| Crystal | Symmetry | Case | experiment | Method | Remark | Volume [A^3/atom] |
|---|---|---|---|---|---|---|
| NbWO5 | I4mm | at 6 GPa | - | r2SCAN | - | 17.6 |
| SnGe3 | P-6m2 | - | - | PBEsol | - | 25.6 |
| GeC | P63/mmc | at 0.5 GPa | - | GFN1-xTB (tight binding) | doubtful: it relaxed to a cell whose proportions differ from the given one's by over 8% | 18.4 |
| Ti₆NbN₇ | #166 | under 9 GPa pressure | - | GFN1-xTB (tight binding) | - | 8.2 |
| TiNbO₄ | #115 | - | - | SevenNet-0 (machine-learned potential) | - | 10.4 |
| TaNbW₂As₈ | #8 | -3% biaxial strain parallel to (100) | - | PBEsol | - | 16.5 |
| ZrN | P63/mmc | -1.5% biaxial strain in the (11-20) plane | unstrained ZrN (Fm-3m): volume 11.99 Å³/atom (diffraction) | PET-MAD-S 1.6 (machine-learned potential) | - | 11.8 |
| HfPtS₄ | #10 | - | - | optB88-vdW | - | 20.8 |
| alpha-cristobalite silicon(IV) oxide | - | - | volume 14.36 Å³/atom (301 K, diffraction) | PBEsol | - | 14.9 |
| Sr₂NbTiO₆ | #123 | +4.5% biaxial strain parallel to (001) | - | r2SCAN | - | 13.4 |
| Sc₃GaO₆ | #146 | - | - | PET-MAD-S 1.6 (machine-learned potential) | - | 11.2 |
| BaSrHfNbO₆ | #216 | - | - | r2SCAN | - | 13.8 |
| Ca2TiCrO6 | P4/mmm | at 12 GPa | - | PBE | - | 10.6 |
| PbSnO2 | R3m | - | - | LDA | - | 17.5 |
| GaAlBi2 | P3m1 | - | - | PBEsol | - | 31.9 |
| Ti₂TaNi₂Al₁₁ | #99 | +3% biaxial strain parallel to (100) | - | PBE | - | 15.7 |
| La₄Se₃S₂O₂ | #38 | - | - | PBE | - | 25.9 |
| Sn₃Ge₃Si₂ | #156 | under 1.5 GPa pressure | - | GFN1-xTB (tight binding) | - | 26.2 |
| RbN₂ | #139 | +1.5% biaxial strain parallel to (100) | - | PET-OMat-S (machine-learned potential) | - | 23.2 |
| NiMoP₂ | #194 | uniaxially strained by +1.2% along [0001] | - | PBE | - | 13.6 |
| CoPdPt2Ge2Si2 | I4mm | +1.5% biaxial strain in the (001) plane | - | PET-OMAD-S (machine-learned potential) | - | 14.4 |
| L12 ScPd3 | Pm-3m | - | volume 15.79 Å³/atom (diffraction) | PET-OMat-S (machine-learned potential) | - | 16.1 |
| AuSb2GaTe5 | P-3m1 | P-3m1 order with 33% unlike pairs | - | rVV10 | - | 30.3 |
| ScN (scandium(III) nitride) | #194 | initial structure: P63/mmc | ScN (Fm-3m): volume 11.39 Å³/atom (diffraction) | PBE | - | 11.6 |
| HfTiV₂O₈ | #8 | - | - | MACE-MPA-0 (machine-learned potential) | - | 12.9 |
| MgZn4Se2Te3 | I-4m2 | - | - | PBEsol | - | 26.4 |
| Tl₃AsSe₃ (thallium arsenic selenide) | #160 | - | volume 28.50 Å³/atom (diffraction) | revPBE | - | 34.5 |
| Pb₂SSe | #115 | - | - | LAK | - | 39.7 |
| Ga₆SbPSe₄ | #12 | - | - | PET-MAD-S 1.6 (machine-learned potential) | - | 20.2 |
| Hf2CoNi2Si4 | Imm2 | - | - | SCAN | - | 15.0 |
| Ge₃Si₅ | #38 | uniaxially strained by -1.6% along [010] | - | PBEsol | - | 20.9 |
| Al2Cu | P4/mmm | - | Al2Cu (I4/mcm): volume 14.96 Å³/atom (diffraction) | AM05 | - | 15.9 |